Computed values

r2SCAN+rVV10 run on InSbTe (space group Pnma) finished: volume = 33.4 Å³/atom
r2SCAN run on orthorhombic Y2Sc3Pd4Si6 (space group Immm) finished: volume = 17.6 Å³/atom
r2SCAN run on trigonal Hf2TiN3 (space group P-3m1) finished: volume = 10.9 Å³/atom
r2SCAN run on triclinic Ca16SnSi7O32 (space group P1), non-spin-polarized finished: volume = 12.5 Å³/atom
r2SCAN+rVV10 run on Fe6CoGe (space group R-3m) finished: volume = 11.7 Å³/atom
r2SCAN run on tetragonal MgCo2B2 (space group I4/mmm), non-spin-polarized finished: volume = 9.6 Å³/atom
r2SCAN run on tetragonal Ag4VO4 (space group I-4) finished: volume = 14.8 Å³/atom
r2SCAN run on tetragonal Sr4Ge3O10 (space group I4/mmm) finished: volume = 11.8 Å³/atom
r2SCAN+rVV10 run on orthorhombic BiCrO3 (space group Pnma) finished: volume = 11.5 Å³/atom [experimental value: BiCrO3 (C2/c): volume 11.77 Å³/atom (80 K, diffraction)]
r2SCAN+rVV10 run on orthorhombic BiSc3Te2 (space group Cmcm) finished: volume = 26.1 Å³/atom
r2SCAN+rVV10 run on triclinic Ag(TeO3)Cl (space group P-1) finished: volume = 17.5 Å³/atom
r2SCAN run on orthorhombic Ca7Au3 (space group Pbca) finished: volume = 31.2 Å³/atom [experimental value: volume 31.17 Å³/atom (diffraction)]
r2SCAN+rVV10 run on Tm2(CN2)3 (space group C2/m) finished: volume = 12.0 Å³/atom
r2SCAN run on Ti3AlC (space group Pm-3m) finished: volume = 14.5 Å³/atom
r2SCAN+rVV10 run on NaCa8Mn15Sb16 (space group Cm) finished: volume = 26.2 Å³/atom
r2SCAN run on tetragonal Pb3SnTe4 (space group P4/mmm) finished: volume = 34.3 Å³/atom